{"formula": "PbSnS2", "sg": "R-3m", "xc": "MACE-MPA-0 (machine-learned potential)", "mean atomic volume [Å3/atom]": 26.2}
{"formula": "ZrTaNbGa9", "sg": "Cm", "xc": "PET-OMat-S (machine-learned potential)", "mean atomic volume [Å3/atom]": 16.6}
{"formula": "WMo2Si6", "sg": "C222", "xc": "SevenNet-0 (machine-learned potential)", "mean atomic volume [Å3/atom]": 13.6}
{"formula": "HfSn2GeO8", "sg": "Immm", "xc": "GGA-PBEsol", "mean atomic volume [Å3/atom]": 11.6}
{"formula": "MnFeGe4", "sg": "I422", "xc": "GGA-PBEsol", "mean atomic volume [Å3/atom]": 13.9}
{"formula": "RuPtGeSi", "sg": "P21", "xc": "r²SCAN", "mean atomic volume [Å3/atom]": 14.1}
{"formula": "Hf4Ni4AlSn", "sg": "P4/m", "xc": "MACE-MPA-0 (machine-learned potential)", "mean atomic volume [Å3/atom]": 16.5}
{"formula": "Al6P5As", "sg": "R3", "xc": "GGA-PBE", "mean atomic volume [Å3/atom]": 21.3}
{"formula": "orthorhombic germanium monoselenide", "xc": "rev-vdW-DF2", "mean atomic volume [Å3/atom]": 23.4, "observed": "volume 22.57 Å³/atom (diffraction)"}
{"formula": "Hg5Se2Te3", "sg": "C2", "xc": "PET-OMat-S+D3(BJ) (machine-learned potential)", "mean atomic volume [Å3/atom]": 32.8}
{"formula": "Sn3PbSe4", "sg": "Pm-3m", "xc": "GGA-PBE", "mean atomic volume [Å3/atom]": 28.4}
{"formula": "ZrPtSi2", "sg": "Pmn21", "xc": "DFT-LDA", "mean atomic volume [Å3/atom]": 15.3}
{"formula": "α-quartz SiO2", "sg": "P3121", "xc": "non-SCC DFTB (tight binding)", "mean atomic volume [Å3/atom]": 12.3, "observed": "volume 12.56 Å³/atom (diffraction)"}
{"formula": "ordered BeZn3S3Te0.5Se0.5", "sg": "Pm", "xc": "SevenNet-l3i5 (machine-learned potential)", "mean atomic volume [Å3/atom]": 20.4}
{"formula": "luzonite-type In0.25Ga0.75As", "xc": "r2SCAN+D3(BJ)-ATM", "mean atomic volume [Å3/atom]": 23.8}
{"formula": "ordered BiSbSe0.5S1.5Te", "sg": "Pm", "xc": "DFT-LDA", "mean atomic volume [Å3/atom]": 26.8}